r2SCAN gives Al<sub>3</sub>Ni<sub>2</sub> in I4/mmm a density of 5.283 g/cm^3, an avg. NN distance r<sub>NN</sub> of 2.455 angstrom, a lattice constant a of 2.956 angstrom, a cell parameter along the c axis of 14.27 angstrom and an average nearest-neighbor distance at the 14-coordinate Ni site of 2.688 angstrom. When Al3Ni2 (P-3m1) is measured, the density is 4.787 g/cm³ (X-ray).

r2SCAN gives BGa<sub>5</sub>InN<sub>7</sub> in R3m a density of 6.041 g/cm^3, an avg. NN distance r<sub>NN</sub> of 1.870 angstrom, a lattice constant a of 3.162 angstrom, a cell parameter along the c axis of 54.51 angstrom and an avg. 1NN shell distance (N site) of 1.943 angstrom.

PBEsol gives double perovskite Ba<sub>2</sub>MgO<sub>6</sub>W in Fm-3m a density of 7.311 g/cm^3, an avg. NN distance r<sub>NN</sub> of 2.135 angstrom, a lattice constant a of 8.072 angstrom and an average nearest-neighbor distance at the 6-coordinate Mg site of 2.102 angstrom. In the lab, it shows a = 8.098 Å.

r2SCAN gives BeHg<sub>2</sub>S<sub>5</sub>Zn<sub>2</sub> in C222<sub>1</sub> a density of 5.615 g/cm^3, an avg. NN distance r<sub>NN</sub> of 2.305 angstrom, a lattice constant a of 5.427 angstrom, a cell parameter along the b axis of 28.18 angstrom, a cell parameter along the c axis of 5.424 angstrom and an average nearest-neighbor distance at the 4-coordinate Be site of 2.147 angstrom.

HSE06 predicts that Pb<sub>2</sub>SnTe<sub>4</sub>Zn in Pm has a density of 5.948 g/cm^3, an avg. NN distance r<sub>NN</sub> of 2.837 angstrom, a lattice constant a of 6.655 angstrom, a cell parameter along the b axis of 4.328 angstrom, a cell parameter along the c axis of 11.19 angstrom and a β (conventional cell) of 106.2 degrees.

r2SCAN predicts that As<sub>2</sub>Ga<sub>3</sub>InN<sub>2</sub> in R3m (at 12 GPa) has a density of 6.787 g/cm^3, an avg. NN distance r<sub>NN</sub> of 2.111 angstrom, a smallest first-neighbour distance of indium of 2.255 angstrom, a longest In–X distance (X = first-shell neighbor) of 2.255 angstrom and a relative volume variation of -14.22 %.

r2SCAN predicts that GaAg3 in P63/mmc has a density of 9.652 g/cm^3, an avg. NN distance r<sub>NN</sub> of 2.862 angstrom, a lattice constant a of 5.786 angstrom, a cell parameter along the c axis of 4.668 angstrom and an average nearest-neighbor distance at the 12-coordinate Ga site of 2.878 angstrom.

PBEsol gives CaMgOS in P6<sub>3</sub>mc a density of 2.616 g/cm^3, an avg. NN distance r<sub>NN</sub> of 2.138 angstrom, a lattice constant a of 3.759 angstrom, a cell parameter along the c axis of 11.67 angstrom and an avg. 1NN shell distance (Mg site) of 1.906 angstrom.

r2SCAN predicts that Ag<sub>7</sub>Au in C2/m has a density of 11.42 g/cm^3, an avg. NN distance r<sub>NN</sub> of 2.878 angstrom, a lattice constant a of 9.646 angstrom, a cell parameter along the b axis of 2.878 angstrom, a cell parameter along the c axis of 10.12 angstrom and a β (conventional cell) of 99.67 degrees.

PBEsol gives HgNdOP in R-3m a density of 8.552 g/cm^3, an avg. NN distance r<sub>NN</sub> of 2.372 angstrom, a lattice constant a of 4.093 angstrom, a cell parameter along the c axis of 31.46 angstrom and an average nearest-neighbor distance at the 4-coordinate Hg site of 2.622 angstrom.

r2SCAN gives AuBa<sub>2</sub>CdZn<sub>4</sub> in Pm a density of 7.282 g/cm^3, an avg. NN distance r<sub>NN</sub> of 2.817 angstrom, a lattice constant a of 5.004 angstrom, a cell parameter along the b axis of 7.031 angstrom, a cell parameter along the c axis of 6.022 angstrom and a β (conventional cell) of 114.5 degrees.

r2SCAN gives InAlPAs in P3m1 a density of 4.240 g/cm^3, an avg. NN distance r<sub>NN</sub> of 2.438 angstrom, a lattice constant a of 4.085 angstrom, a cell parameter along the c axis of 6.713 angstrom and an average nearest-neighbor distance at the 4-coordinate As site of 2.525 angstrom.

r2SCAN predicts that Ge<sub>5</sub>Pb<sub>6</sub>Sn<sub>3</sub> in Cm has a density of 7.011 g/cm^3, an avg. NN distance r<sub>NN</sub> of 2.683 angstrom, a lattice constant a of 15.04 angstrom, a cell parameter along the b axis of 4.509 angstrom, a cell parameter along the c axis of 13.79 angstrom and a β (conventional cell) of 96.39 degrees.

HSE06 predicts that CsMgF3 in Pm-3m (started as I4/mcm) has a density of 4.766 g/cm^3, an avg. NN distance r<sub>NN</sub> of 2.280 angstrom, a lattice constant a of 4.210 angstrom and a minimum Mg–neighbor distance d<sub>min</sub> of 2.105 angstrom.

PBEsol predicts that Cd<sub>2</sub>Pb<sub>3</sub>VZn in C2/m (remark: not the ground state) has a density of 9.441 g/cm^3, an avg. NN distance r<sub>NN</sub> of 3.045 angstrom, a lattice constant a of 10.27 angstrom, a cell parameter along the b axis of 6.546 angstrom, a cell parameter along the c axis of 6.095 angstrom and a β (conventional cell) of 124.3 degrees.

PBEsol predicts that CdF<sub>6</sub>MnPb in P312 has a density of 5.625 g/cm^3, an avg. NN distance r<sub>NN</sub> of 2.162 angstrom, a lattice constant a of 5.712 angstrom, a cell parameter along the c axis of 5.104 angstrom and an average nearest-neighbor distance at the 6-coordinate Cd site of 2.238 angstrom.